At the HSEsol level, Al4As3Sb (space group Amm2) shows a calculated Eg of 1.44 eV.

According to GGA-PBE, Ge3SiO8 (space group No. 3) (+1.5% [100] uniaxial strain) has a calculated Eg of 2.12 eV.

According to LDA, TiF2Br2 (space group No. 65) has a calculated Eg of 0.29 eV.

At the GGA-PBEsol level, PbZrO3 (space group No. 62) shows a calculated Eg of 2.63 eV.

At the HSE level, Cu2Se (space group Pn-3m) shows a calculated Eg of 2.89 eV. In experiments on Cu2Se (phase not stated), the band gap is 1.4 eV.

According to PW91, TaNbV3Mn (space group No. 160) has a calculated Eg of 0.00 eV.

According to GW (G0W0@PBEsol), YScIn2N4 (space group No. 8) has a calculated Eg of 1.74 eV.

At the LAK level, ScIn3O6 (space group R3) (-3% uniaxial strain along [0001]) shows a calculated Eg of 3.03 eV.

At the WC level, InAlO3 (space group R32) shows a calculated Eg of 2.26 eV.

At the GW (G0W0@PBEsol) level, Ga3P2Sb (space group I-4m2) shows a calculated Eg of 1.14 eV. As measured, Ga3P2Sb (alloy, F-43m) has a band gap of 1.65 eV (film).

At the HSE03 level, NiSb2O6 (space group No. 162) (at the lattice parameters of NiAs2O6) shows a calculated Eg of 3.61 eV. In experiments on NiSb2O6 (tetragonal trirutile, P42/mnm), the band gap is 3.2 eV (powder, nanostructure, UV-vis absorption).

According to PBE+D3(BJ), Si5GeN8 (space group No. 9) (sheared by +2.25% between the [001] and [010] axes) has a calculated Eg of 4.25 eV.

According to HSE06@PBE, BiIn2GaO6 (space group No. 146) has a calculated Eg of 2.63 eV.

At the HSE06@PBE level, W2S3Se (space group No. 164) (20% unlike-species pairs, P-3m1 ordering) shows a calculated Eg of 1.15 eV.

According to r²SCAN, MgPbO3 (space group R3c) (at 5 GPa) has a calculated Eg of 1.47 eV.

According to HSE, K5NaSe3 (space group No. 189) has a calculated Eg of 2.05 eV.

At the r²SCAN level, ZrWC2 (space group No. 25) (ε = -3% along [001], all other strain components zero) shows a calculated Eg of 0.00 eV.

At the GGA-PBEsol level, In3Ga4Sb7 (space group No. 160) shows a calculated Eg of 0.00 eV.

According to r²SCAN, Bi2SSeTe (space group No. 160) (50% unlike-species pairs, R3m ordering) has a calculated Eg of 0.42 eV.

According to GGA-PBE, tetragonal perovskite SrHfO3 has a calculated Eg of 4.06 eV. As measured, SrHfO3 (cubic perovskite, Pm-3m) has a band gap of 6.1 eV.

At the GGA-PBE level, KSrCO3F (space group P-6m2) (+3% biaxial strain in the (11-20) plane) shows a calculated Eg of 3.92 eV. In the lab, unstrained KSrCO3F (P-6m2) shows an optical gap of 6.36 eV (single crystal, UV transmission cut-off wavelength).

At the GGA-PBEsol level, a sheet of BiSbTe3 (+3% biaxial strain in its plane) shows a calculated Eg of 0.48 eV.

At the GGA-PBE level, InGaP2 (space group No. 26) shows a calculated Eg of 0.83 eV. Experimentally, InGaP2 (phase not stated) has a band gap of 1.83 eV (p-type).

According to GGA-PBE, GaFeO3 (space group No. 221) has a calculated Eg of 0.00 eV. As measured, GaFeO3 (Pna21) has a band gap of 2.3 eV (approximate value).